| Formula | Symmetry | System | Functional | Remark | Result | measured |
|---|---|---|---|---|---|---|
| C7H18N2O6 | P21, No. 4 | - | hybrid DFT (HSE06) | - | calculated bandgap 5.43 eV | - |
| RbLa2CuSe4 | Cmcm, No. 63 | - | r2SCAN+rVV10 shifted to the HSE06 gap | - | calculated absorption onset energy minus bandgap 1.05 eV; optical absorption edge at 10 μm⁻¹ (direct transitions only) 3.19 eV; α_dir(589 nm) 0.69 per μm; photovoltaic efficiency limit of a 0.5 μm film from direct optical transitions 12.4 % | - |
| C5H5ClNO4Re | P21/c, No. 14 | - | r2SCAN+rVV10 | - | cell volume per atom 11.9 Å3/atom | volume 12.49 Å³/atom (170 K, diffraction) |
| Y6NiGa2 | P-62m, No. 189 | - | DFT (r2SCAN) | - | ρλ along the worst axis 71.4 ×10⁻¹⁶ Ω m²; transport spin polarization 6 % | - |
| Mn6GaSnC2 | P4/mmm, No. 123 | - | DFT (r2SCAN) | - | total spin moment M_spin with spin–orbit coupling (SOC) 0.08 μB per formula unit | - |
| HoMnSi | Pnma, No. 62 | - | DFT (r2SCAN) | - | cell volume per atom 18.7 Å3/atom | - |
| KAg2Hg2F7 | Imm2, No. 44 | - | DFT (r2SCAN) | - | ΔH_f -1.64 eV/atom | - |
| SmMoO4Cl | C2/m, No. 12 | - | DFT (r2SCAN) | - | conduction-band density-of-states effective mass 1.5 mₑ; N_c at 300 K 4.4e+19 cm⁻³; energy difference between the first and second conduction bands 0.37 eV; effective hole mass 1.8 mₑ; m_h* (DOS) 9.9 mₑ; effective density of states at the valence band edge at 300 K 7.8e+20 cm⁻³ | - |
| LaAuTe | P4/nmm, No. 129 | - | r2SCAN+rVV10 | - | interband imaginary permittivity ε″ at 3 eV 9.2; interband imaginary permittivity ε″ at 5 eV 10 | - |
| LiTaS3 | C2/m, No. 12 | - | DFT (r2SCAN) | - | energy offset between the first and second valence bands 0.01 eV | - |
| ZrTi4Te8 | R-3m, No. 166 | - | r2SCAN+rVV10 | - | ΔH_f -0.84 eV/atom | - |
| CeIrH6 | R-3m, No. 166 | 193Ir Mössbauer resonance | DFT (r2SCAN) | - | Ir isomer shift δ (vs. Ir metal) 0.82 mm/s | - |
| CrPd6Sn | P4/mmm, No. 123 | 119Sn Mössbauer resonance | DFT (r2SCAN) | - | δ_IS (Sn, rel. to CaSnO3 or SnO2) 1.64 mm/s; ΔE_Q(Sn) 0.07 mm/s; electric field gradient V_zz at Sn -0.81 ×10²¹ V/m²; Sn quadrupolar asymmetry parameter η_Q 0.00 | - |
| Rb3Bi2Cl6F3 | P-3m1, No. 164 | - | r2SCAN+rVV10 | - | mean net atomic charge of Rb from Bader analysis 0.89 e; mean net atomic charge of Bi from Bader analysis 1.91 e; mean net atomic charge of Cl from Bader analysis -0.68 e; mean net atomic charge of F from Bader analysis -0.81 e | - |
| fcc LaH3 | - | - | DFT (r2SCAN) | - | bulk elastic modulus 81 GPa | bulk modulus 90 GPa |
| Cs2BaCdI6 | Fm-3m | - | r2SCAN+rVV10 shifted to the HSE06 gap | - | optical absorption edge at 10 μm⁻¹ (direct transitions only) 4.09 eV; α_dir(589 nm) 0.00 per μm; photovoltaic efficiency limit of a 0.5 μm film from direct optical transitions 0.2 % | - |
| K2Pt(CN)6 | P-31m, No. 162 | - | DFT (r2SCAN) | - | single-crystal elastic constant C11 18.9 GPa; single-crystal elastic constant C12 12.7 GPa; single-crystal elastic constant C13 15.2 GPa; single-crystal elastic constant C33 21.4 GPa; single-crystal elastic constant C44 11.6 GPa; single-crystal elastic constant C15 0.7 GPa | - |
| Ca2Ni3Zn | P63/mmc, No. 194 | - | DFT (r2SCAN) | metallic, and in good metals electrons carry most of the heat | B/G 2.56; longitudinal elastic wave velocity (v_l) 4.84 km s⁻¹; transverse elastic wave velocity v_t 2.46 km s⁻¹; average sound velocity 2.75 km s⁻¹; Debye temperature θ_D 325 K; minimum phonon thermal conductivity 0.86 W/(m K) | - |
| Ba3InZr2O9 | P-3m1, No. 164 | - | DFT (r2SCAN) | - | bulk elastic modulus 140 GPa | - |
| Ba8Bi4O17 | Cm, No. 8 | - | DFT (r2SCAN) | - | m_h at 2° to [001] 0.78 mₑ; hole effective mass along b 1.3 mₑ; hole effective mass at 2° from the a* axis 9.9 mₑ | - |
| C12H11IN2O | P-1, No. 2 | - | r2SCAN+rVV10 | - | electric field gradient V_zz at O -14.0 ×10²¹ V/m²; O quadrupolar asymmetry parameter η_Q 0.43; unsigned quadrupole coupling constant (QCC) of O 8.64 MHz; highest nuclear quadrupole resonance frequency of oxygen 2.51 MHz; electric field gradient V_zz at I 107 ×10²¹ V/m²; I quadrupolar asymmetry parameter η_Q 0.06 | - |
| 15R-BaMnO3 | R-3m, No. 166 | - | r2SCAN+U | - | B/G 2.17; longitudinal elastic wave velocity (v_l) 5.39 km s⁻¹; transverse elastic wave velocity v_t 2.88 km s⁻¹; average sound velocity 3.22 km s⁻¹; Debye temperature θ_D 405 K; minimum phonon thermal conductivity 1.1 W/(m K) | Debye temperature 358 K (15R hexagonal perovskite, ceramic, calorimetric, relaxation calorimetry) |
| Fe2Ni3Ir | P21/m, No. 11 | - | DFT (r2SCAN) | - | saturation magnetization 1.50 T; spin polarization at E_F -50 % | - |
| Rb2B2S7 | C2/c, No. 15 | - | r2SCAN+rVV10 | - | unsigned quadrupole coupling constant (QCC) of B 0.222 MHz; highest nuclear quadrupole resonance frequency of boron 0.126 MHz | - |
| RbCa2Cl5 | Immm, No. 71 | - | r2SCAN+rVV10 | - | unsigned quadrupole coupling constant (QCC) of Ca 0.952 MHz; highest nuclear quadrupole resonance frequency of calcium 0.203 MHz | - |
| LaAl4Cm3O12 | R32, No. 155 | - | DFT (r2SCAN) | - | energy above the convex hull 3 meV per atom; cohesive energy (E_coh) 6.69 eV/atom; ρ 9.19 g/cm^3; total magnetic moment 7 μB per formula unit; E_form (SOC) -3.493 eV/atom | - |
| MnRhO4 | P21/c, No. 14 | - | r2SCAN+U | - | calculated band gap of the insulating spin channel 1.32 eV | - |
| La2MgTe4 | I-42d, No. 122 | - | r2SCAN+rVV10 | - | unsigned quadrupole coupling constant (QCC) of La 40.8 MHz; highest nuclear quadrupole resonance frequency of lanthanum 8.43 MHz; electric field gradient V_zz at Te -11.9 ×10²¹ V/m²; Te quadrupolar asymmetry parameter η_Q 0.75 | - |
| Cs3RbOs2O8 | P-3m1 | - | hybrid DFT (HSE06) | - | largest unsigned sphere-projected magnetic moment among osmium sites 0.69 Bohr magnetons; largest unsigned sphere-projected magnetic moment among oxygen sites 0.17 Bohr magnetons | - |
| K4Ac3US8 | R-3m, No. 166 | - | r2SCAN+rVV10 | - | cell volume per atom 29.8 Å3/atom | - |
| CsCu2Br2Cl | Cmcm, No. 63 | - | r2SCAN+rVV10 | - | shortest Cu–Cl bond length 2.40 Å; shortest Cu–Br bond length 2.43 Å; shortest Cs–Br bond length 3.58 Å | - |
| CrPaTaO6 | C2/c, No. 15 | - | hybrid DFT (HSE06) | - | largest unsigned sphere-projected magnetic moment among chromium sites 3.17 Bohr magnetons | - |